Q: What does GGA-PBEsol give for NbTi4N5 in R-3m, no. 166?
A: The average volume per atom is 9.5 Å³/atom.

Q: What does PET-OMat-S+D3(BJ) (machine-learned potential) give for Au5HCl4 in I4/mmm, no. 139 (at 3 GPa)?
A: The average volume per atom is 21.4 Å³/atom.

Q: What does rVV10 give for GeSc2Se2Te2 in R3m, no. 160 (+1% (0001) biaxial strain)?
A: The average volume per atom is 27.6 Å³/atom.

Q: What does MACE-MPA-0 (machine-learned potential) give for Mg3B2S6 in Pnnm, no. 58?
A: The average volume per atom is 18.4 Å³/atom.

Q: What does GGA-PBE give for AlB2 in P6/mmm, no. 191?
A: The average volume per atom is 8.6 Å³/atom.

Q: What does GGA-PBEsol give for SnGe2SiO8 in Imm2?
A: The average volume per atom is 9.7 Å³/atom.

Task: estimate the GGA-PBE result for GaCuBTe4 in I-4, no. 82 (under uniaxial strain of -2% in the [001] direction).
Answer: average volume per atom 26.2 Å³/atom

In experiments on BiBaO3 (Fm-3m), the volume is 16.90 Å³/atom (diffraction).
Task: estimate the MACE-MPA-0 (machine-learned potential) result for cubic BiBaO3 in Fm-3m, no. 225 (remark: doubtful: this method may have relaxed the cell to another structure than the given one).
Answer: average volume per atom 17.3 Å³/atom

Q: What does PET-OMat-S (machine-learned potential) give for GaLuPAs in Pmm2, no. 25?
A: The average volume per atom is 26.6 Å³/atom.

Measurements on LuFe4Al8 (I4/mmm) at ambient pressure find a volume of 14.77 Å³/atom (diffraction).
Task: estimate the SevenNet-l3i5 (machine-learned potential) result for LuFe4Al8 in I4/mmm (at 4 GPa).
Answer: average volume per atom 14.0 Å³/atom

Q: What does GGA-PBEsol give for GaIn2PSb2 in Imm2, no. 44?
A: The average volume per atom is 29.3 Å³/atom.

Experiment gives unstrained Se (P3221) a volume of 27.10 Å³/atom (diffraction).
Q: What does r²SCAN+D3(BJ) give for Se in P3121 (-1.6% biaxial strain in the (0001) plane) (remark: doubtful: it relaxed to a cell whose proportions differ from the given one's by over 8%)?
A: The average volume per atom is 26.3 Å³/atom.

Task: estimate the r²SCAN+D3(BJ) result for CdK2F2Cl2 in P4/mmm, no. 123.
Answer: average volume per atom 25.1 Å³/atom

Measurements on Ir (Fm-3m) find a volume of 14.15 Å³/atom (diffraction).
Task: estimate the r²SCAN result for hcp Ir in P63/mmc, no. 194.
Answer: average volume per atom 14.4 Å³/atom

As measured, unstrained TiSrO3 (Pm-3m) has a volume of 11.91 Å³/atom (diffraction).
Q: What does PET-OMAD-S (machine-learned potential) give for cubic TiSrO3 in Pm-3m, no. 221 (-1% (111) biaxial strain)?
A: The average volume per atom is 11.6 Å³/atom.

Experimentally, TiN (Fm-3m) has a volume of 9.51 Å³/atom (diffraction).
Task: estimate the RPBE result for rock-salt TiN.
Answer: average volume per atom 9.8 Å³/atom

Task: estimate the GGA-PBEsol result for W2MgCaS8 in I-4, no. 82.
Answer: average volume per atom 22.3 Å³/atom

Task: estimate the PET-OMat-S (machine-learned potential) result for VTa3O10 in Pm, no. 6 (under uniaxial strain of +2% in the [100] direction).
Answer: average volume per atom 13.9 Å³/atom

Task: estimate the SevenNet-0 (machine-learned potential) result for ordered Ga0.5Al0.5N in P3m1, no. 156 (under uniaxial strain of +2.4% in the [1-100] direction).
Answer: average volume per atom 11.3 Å³/atom

Q: What does GGA-PBEsol give for Ga2AlN3 in Imm2?
A: The average volume per atom is 11.1 Å³/atom.

Q: What does GGA-PBEsol give for ordered Hf0.75Zr0.25O2 in I-42m, no. 121 (+1.5% (100) biaxial strain)?
A: The average volume per atom is 11.1 Å³/atom.

In the lab, unstrained SiBr4 (P21/c) shows a volume of 33.91 Å³/atom (147 K, diffraction).
Task: estimate the PET-MAD-S 1.6+D3(BJ) (machine-learned potential) result for SiBr4 in P21/c, no. 14 (under uniaxial strain of -1.5% in the [001] direction).
Answer: average volume per atom 33.0 Å³/atom

Task: estimate the LDA result for WReS4 in P21/m.
Answer: average volume per atom 17.0 Å³/atom

Task: estimate the PET-MAD-S 1.6 (machine-learned potential) result for Zr3HfCN3 in R3m, no. 160.
Answer: average volume per atom 12.3 Å³/atom